formula; symmetry; case; measured; method; result
orthorhombic La-Pd compound LaPd; Cmcm, orthorhombic; -; -; r2SCAN; phonon-limited resistivity at 300 K along the best direction 17.43 μΩ cm
LaIrAs; I41md; -; -; PBEsol; "phonon-limited resistivity at 300 K along the best direction 131.48 μΩ cm; ratio of the highest to the lowest resistivity by direction 1.02; phonon-limited resistivity at 77 K by Ziman's formula 28.81 μΩ cm; rise of the phonon-limited resistivity with temperature at 300 K 0.343 % per K; Drude lifetime of the electrons at 300 K 4.2 fs; plasma energy in PBEsol 2.98 eV"
orthorhombic Ti-Rh compound TiRh2; Cmmm, orthorhombic; spin-orbit: if heavy; -; r2SCAN; "phonon-limited resistivity at 300 K along the best direction 15.25 μΩ cm; ratio of the highest to the lowest resistivity by direction 2.17; phonon-limited resistivity at 77 K by Ziman's formula in r2SCAN, with any correction for spin-orbit coupling 2.93 μΩ cm; rise of the phonon-limited resistivity with temperature at 300 K in r2SCAN, with any correction for spin-orbit coupling 0.365 % per K; Drude lifetime of the electrons at 300 K in r2SCAN, with any correction for spin-orbit coupling 10.3 fs; plasma energy in r2SCAN, with any correction for spin-orbit coupling 4.88 eV"
rhombohedral Nb-Mo-Al compound Nb3Mo3Al2; R32, rhombohedral; -; -; r2SCAN; phonon-limited resistivity at 300 K along the best direction 117.78 μΩ cm
Lu6Te2S; P21/c; -; -; PBEsol; "phonon-limited resistivity at 300 K along the best direction 175.53 μΩ cm; ratio of the highest to the lowest resistivity by direction 1.31; phonon-limited resistivity at 77 K by Ziman's formula 45.14 μΩ cm; rise of the phonon-limited resistivity with temperature at 300 K 0.343 % per K; Drude lifetime of the electrons at 300 K 8.7 fs; plasma energy in PBEsol 1.65 eV"
orthorhombic ScTi3N4 (scandium titanium nitride); Cmmm, orthorhombic; -; Ti0.75Sc0.25N (alloy, Fm-3m): plasma energy 6.7 eV (film, spectroscopic ellipsometry); PBEsol; "phonon-limited resistivity at 300 K along the best direction 17.65 μΩ cm; ratio of the highest to the lowest resistivity by direction 1.01; phonon-limited resistivity at 77 K by Ziman's formula 1.23 μΩ cm; rise of the phonon-limited resistivity with temperature at 300 K 0.454 % per K; Drude lifetime of the electrons at 300 K 7.1 fs; plasma energy in PBEsol 6.22 eV"
tetragonal Mn-Co-Ga compound Mn3Co4Ga; P4/mmm, tetragonal; -; -; PBEsol; phonon-limited resistivity at 300 K along the best direction 30.45 μΩ cm
monoclinic Tb-Pt-Cu compound Tb2PtCu; P2_1/m, monoclinic; -; -; r2SCAN; phonon-limited resistivity at 300 K along the best direction 19.14 μΩ cm